DFT results

[HSE06 hybrid DFT] BaSn2O5 [C2/c]: calculated smallest direct gap = 3.16 eV, calculated E_gap with SO coupling = 3.14 eV, ρ = 5.72 g/cm³, signed distance to the hull of all other phases (positive above) = 40 meV atom⁻¹
[HSE06 hybrid DFT] tetradymite-type Sb2Te2Se: calculated smallest direct gap = 0.21 eV, calculated E_gap with SO coupling = 0.15 eV; vs experiment: band gap 0.34 eV (296 K, optical transmission)
[HSEsol] B3 magnesium selenide: calculated smallest direct gap = 3.55 eV, ρ = 3.31 g/cm³, signed distance to the hull of all other phases (positive above) = 32 meV atom⁻¹; vs experiment: band gap 4.05 eV (zinc blende, 300 K); MgSe (rock salt, Fm-3m): density 4.2 g/cm³
[HSE06 hybrid DFT] barium aluminum tantalate [P-3m1]: calculated smallest direct gap = 4.94 eV, calculated E_gap with SO coupling = 4.92 eV